compound & space group & system & method & remark & result & observed \\
\hline
Ir3 Ni7 & C2/m & double counting: fixed, kelvin: 600 & r2SCAN+DMFT at 600 K with a fixed double counting & - & spectral weight on magnetic ions normalised to the total at the poorer edge of the DMFT energy gap, assigned 0 if there is no gap or a broad band sets it 0.00 % & - \\
As3 Ge1 Pd4 & Pm & (0 1 1) slab & the study of adsorption in HSE06+D4 (starting from r2SCAN's structures) & - & energy of adsorption of hydrogen from D4-corrected HSE06 -0.14 eV & - \\
Cu2 Hf1 S5 Sr2 & C2/m & - & HSE & - & theoretical band gap 1.06 eV & - \\
yttrium ruthenate (Y$_2$Ru$_2$O$_7$) & Fd-3m & $\mathrm{Mg_{i}}$ & r²SCAN & - & relaxation volume of one Mg interstitial 12.1 Å3; total magnetic moment of the cell with one extra Mg atom relative to the pristine cell 0.00 μ_B & - \\
Ir1 Sr4 Zn3 & Pmm2 & (0 0 1) slab & r²SCAN & - & E$_{surf}$ 0.33 J/m² & - \\
Au1 Ru2 Y3 & P4/mmm & - & HSE & - & theoretical band gap 0.00 eV & - \\
Ir3 Si2 & P-3m1 & (01-11) slab & the study of adsorption in HSE06 (starting from r2SCAN's structures) & - & H adsorption energy (HSE06) -0.603 eV; CO adsorption energy (HSE06) -1.96 eV; difference in adsorption energy (H minus CO) at the HSE06 level 1.36 eV & - \\
Sc5Bi4Te & I4/m & - & r2SCAN+rVV10 & - & B$_0$ 67 GPa & - \\
Ti2CAs & P63/mmc & (10-10) surface & r²SCAN & - & r2SCAN molecular adsorption energy of H$_2$ -0.16 eV & - \\
Mo2 Ni3 O11 Se1 & P-1 & - & r2SCAN+U & - & shear modulus 57 GPa; Young's modulus 147 GPa & - \\
β-silver gallium oxide & - & - & HSE & - & theoretical band gap 1.86 eV & band gap = 2.2 eV (powder) \\
Si1 Ti2 & I4/mcm & (3 3 2) slab & r²SCAN & - & work function 4.16 eV & - \\
Cd3 Se16 V1 Zn12 & R3m & - & r²SCAN & the magnetic order is undecided & magnetization M 0.09 μB/atom & - \\
Te5 Ti1 & Cmcm & - & r2SCAN+rVV10 & - & cell volume per atom 31.9 Å^3/atom & - \\
Al1 Fe1 Li2 O4 & C222$_1$ & (1 1 0) slab & r2SCAN+U & - & VBM depth below vacuum 5.53 eV & - \\
diopside (calcium magnesium metasilicate) & - & - & r2SCAN+U, scaled to measurement & - & Mn²⁺ emission energy (r2SCAN+U) 1.82 eV & - \\